Calculated properties

Calculations on Sn2OF2 in C2/m (-1% biaxial strain in the (001) plane) with HSE06@PBE (remark: doubtful: the k-points may have missed a band edge, or a crossing of bands) yield a calculated band-gap energy of 3.12 eV.
Calculations on CuSbN2 in I-42d with DFT (LDA) yield a cell volume per atom of 12.9 A^3/atom.
Calculations on ZrTi5N6 in C2/m (uniaxial [100] strain of +1.5%) with GFN1-xTB (tight binding) yield a strain energy per atom of 2.073 meV/atom and a uniaxial normal stress (compression negative) of 4.163 GPa.
With PET-OMat-S (machine-learned potential), we obtain for Si5Ge3 in P-43m (-3% equibiaxial strain in (110), other strain components zero) a strain energy per atom of 24.34 meV/atom and an average in-plane stress (tensile positive) of -6.427 GPa.
Calculations on Al3GaAs4 in P-43m (ε_biax = -2.25% in the (111) plane) with DFT-PBEsol (remark: without LO-TO splitting) yield a highest Γ-point phonon frequency of 388 1/cm.
With DFT-PBEsol, we obtain for GeO2 in P6_222 (in the TiO2 lattice) a low-frequency dielectric constant of 7.1. When unstrained GeO2 (P42/mnm) is measured, the static permittivity is 14.5 (single crystal, in the basal plane, infrared reflectance).
With SCAN, we obtain for CrAlO2Cl2 in Pmm2 (+3% uniaxial strain along [010]) a magnetization M of 0.50 μB per atom.
Calculations on TaTiSiGe in Pm with r2SCAN+rVV10 yield a density of states within about 0.2 eV of the Fermi energy of 0.486 states/eV per atom.
Calculations on Cu2ZnV3O8 in C2/m with PBE+U yield an enthalpy of formation of -1.92 eV/atom.
With SevenNet-l3i5+D3(BJ) (machine-learned potential), we obtain for 39R-SiC an enthalpy of formation of -0.32 eV/atom. When SiC (F-43m) is measured, the formation enthalpy is -73.1 kJ/mol (give or take 0.033, at 298 K).
With DFT-PBE, we obtain for GaAlAsBi in Pmm2 a unit cell dimension a of 4.294 Å, a lattice parameter b of 4.306 Å, a cell parameter along the c axis of 6.108 Å, a density of 5.597 g cm⁻³, a mean nearest-neighbour distance of 2.593 Å and a shortest As–X distance (X in the first shell) of 2.540 Å.
With SCAN, we obtain for TaWC2 in P4/mmm a cell volume per atom of 10.6 A^3/atom.
With DFT (LDA), we obtain for WVC2 in Pmm2 an enthalpy of formation of -0.16 eV/atom.
With DFT-PBE, we obtain for Sr2HfZrO6 in P4/mmm (at 10 GPa) a cell volume per atom of 13.6 A^3/atom.
With DFT-PBE, we obtain for C11b WSi2 a cell volume per atom of 13.6 A^3/atom. Measurements on it find a volume of 13.48 Å³/atom (diffraction).
Calculations on Pb2TiNbO6 in P4/mmm with DFT-PBEsol yield a density of states within about 0.2 eV of the Fermi energy of 0.238 states/eV per atom.